DFT results

- IrHf₂NbO₈ [Cmm2, no. 35], -2.4% axial strain in the [100] direction: PET-OMat-S (machine-learned potential) strain energy per atom 8.814 meV/atom, uniaxial stress (tension positive) -9.577 GPa
- PbBiGaTe₄ [I4̄m2, no. 119]: MACE-MPA-0 (machine-learned potential) frequency of the lowest Γ-point optical mode (negative values denote imaginary frequencies) -117.5 cm-1
- BaPd₂As₂ [C2/m, no. 12], same cell size and shape as BaNi₂As₂: DFT (PBE) average DOS within approximately ±0.2 eV of the Fermi level 0.734 states/eV per atom
- SrSn₂As₂ [R3̄m, no. 166], +1.6% isotropic strain within the (0001) plane: DFT (PBEsol) a-axis length 4.287 Å, c 26.00 Å, density 5.716 g/cm^3, average nearest-neighbor distance 2.875 Å, minimum distance from Sn to its nearest neighbors 2.812 Å, largest Sn–ligand distance in the first coordination shell 2.812 Å; vs expt.: unstrained SrSn2As2 (R-3m): a = 4.201, c = 26.715 Å (295 K, powder X-ray diffraction)